ordered In$_{0.8}$Ga$_{0.2}$As(11-20) in R3m, 4.2 Å thick film; DFT-HSE06; calculated E$_{g}$ (direct) 2.316 eV; vs observed: In0.8Ga0.2As (alloy, zinc blende, F-43m): band gap 0.55 eV (film, 77 K, photoluminescence)
Zn4SSe3 in Cm; DFT-HSE06; calculated E$_{g}$ (direct) 2.458 eV
Bi$_{2}$In$_{2}$Sb$_{2}$Te$_{9}$ in C2/m, 2D sheet, 2-layer slab; HSE12s; calculated E$_{g}$ (direct) 0.745 eV
Mg$_{2}$Pb$_{3}$S$_{3}$Se$_{2}$(11-20) in R-3m, 6.0 Å thick film; DFT-r2SCAN; calculated E$_{g}$ (direct) 0.456 eV
CsInBr$_{3}$(10-10) in R-3, 7.0 Å thick film; DFT-PBEsol; calculated E$_{g}$ (direct) 1.320 eV
HfWO$_{4}$(110) in I4$_{1}$md, 9.6 Å thick film; DFT-HSE06; calculated E$_{g}$ (direct) 0.328 eV
Cd$_{3}$S$_{2}$Te(010) in Fdd2, 19.2 Å thick film; DFT-HSE06; calculated E$_{g}$ (direct) 1.965 eV
Cs$_{2}$TlSb in P2$_{1}$/m; DFT-HSE06; calculated E$_{g}$ (direct) 0.877 eV
CaAs2 in P21/m, (010) surface, 5.7 Å film; DFT-HSE06; calculated E$_{g}$ (direct) 0.560 eV
AgCdAlTe$_{3}$(010) in Cm, 8.9 Å thick film; HISS+SOC; calculated E$_{g}$ (direct) 2.483 eV
MgZnS2 in Pmc21, (010) surface, 20.3 Å film; sX-LDA; calculated E$_{g}$ (direct) 3.351 eV
Al$_{2}$Se$_{3}$ in Imm2; GLLB-SC; calculated E$_{g}$ (direct) 3.167 eV; vs observed: Al2Se3 (defect wurtzite, P63mc): band gap 3.1 eV (300 K)
SrCuSF(100) in P4/nmm, 5.8 Å thick film; HISS; calculated E$_{g}$ (direct) 2.593 eV; vs observed: bulk SrCuSF (P4/nmm): band gap 3.1 eV
ordered AlP$_{0.5}$As$_{0.5}$(110) in I-42d, 9.8 Å thick film; DFT-HSE06; calculated E$_{g}$ (direct) 1.929 eV
PbGe2Br6 in C2/m; DFT-HSE06; calculated E$_{g}$ (direct) 3.037 eV
TaVMo$_{2}$O$_{11}$ in R3m; HSE06+D3; calculated E$_{g}$ (direct) 2.590 eV
ordered Ge$_{0.25}$Si$_{0.75}$ in P-4m2; DFT-HSE06; calculated E$_{g}$ (direct) 1.170 eV
CsSrBr$_{3}$(11-20) in R3c, 16.7 Å thick film; DFT-HSE06; calculated E$_{g}$ (direct) 5.344 eV
TiSiO$_{4}$(100) in P-42$_{1}$m, 6.6 Å thick film; DFT-HSE06; calculated E$_{g}$ (direct) 4.018 eV
CsAlSe$_{2}$(001) in C2/c, 16.6 Å thick film; MVS; calculated E$_{g}$ (direct) 3.742 eV
ordered Sn$_{0.5}$Ge$_{0.5}$(0001) in P6$_{3}$/mmc, 14.1-Å-thick slab passivated with hydrogen; DFT-r2SCAN (remark: doubtful: the gap is so narrow that the bands may be crossed or inverted); calculated E$_{g}$ (direct) 0.138 eV
ilmenite-type ZnSnO$_{3}$(11-20), 5.3 Å thick film; DFT-HSE06; calculated E$_{g}$ (direct) 3.186 eV; vs observed: bulk ZnSnO3 (R-3): optical gap 3.7 eV (at an unstated temperature, by optical absorption)
ordered Cd$_{0.8}$Zn$_{0.2}$S$_{0.8}$Te$_{0.2}$(100) in I-4m2, 6.2 Å thick film; DFT (LDA); calculated E$_{g}$ (direct) 0.955 eV
Cd$_{2}$HgSeTe$_{2}$(010) in Cmc2$_{1}$, 11.7 Å thick film; DFT-HSE06; calculated E$_{g}$ (direct) 1.652 eV